First-principles data

## zinc-blende CdSe [F-43m], (110) surface, 11.0 Å film
PBE+D3(BJ) results
electron affinity χ: 4.48 eV
expt.: CdSe (P63mc): electron affinity = 4.95 eV (approximate value)

## ScInN2 [R-3m], (11-20) surface, 8.2 Å film
DFT (PBE) results
surface energy per unit area: 1.97 J/m^2

## (100) CuAlH$_{4}$ surface [Cmmm], 8.8 Å thick
DFT (PBE) results
z$_{max}$ − z$_{min}$ of the slab's atomic positions: 8.311 Å
shortest nearest-neighbor distance: 1.676 Å

## chalcopyrite CuInS2 [I-42d], (110) surface, 7.9 Å film
PBE+D3 results
IP: 5.09 eV
expt.: CuInS2 (I-42d): ionisation energy = 5.05 eV

## (100) NbCrN surface [P4/nmm], 7.6 Å thick
DFT (PBE) results
remark: doubtful
surface energy per unit area: 3.10 J/m^2

## MoSiC$_{2}$ [P3m1], phosphorus incorporated on the carbon sublattice (site 6 of 6), 16.7% P-doped
DFT (PBEsol) results
lattice parameter along the a axis: 3.125 Å
length of lattice vector c: 17.49 Å
⟨d⟩ from the doped site to its 4 NNs: 2.247 Å
lattice volume change on a per-atom basis: 7.201 %

## ordered Hf$_{0.25}$Zr$_{0.5}$Ti$_{0.25}$O$_{2}$ [Cmmm], phosphorus incorporated on the oxygen sublattice (next to 1 Hf and 2 Zr), site fraction 1/16
DFT-LDA results
total magnetization of the cell: 1 μB
largest on-site spin moment: 0.257 μB

## beta-AlH$_{3}$
r2SCAN+D3(BJ) results
calculated largest gap near E$_{F}$: 3.703 eV
calculated E$_{gap}$ (HOMO-LUMO): 3.703 eV
expt.: AlH3 (R-3c): optical gap = 3.72 eV (powder, UV-vis diffuse reflectance absorption edge)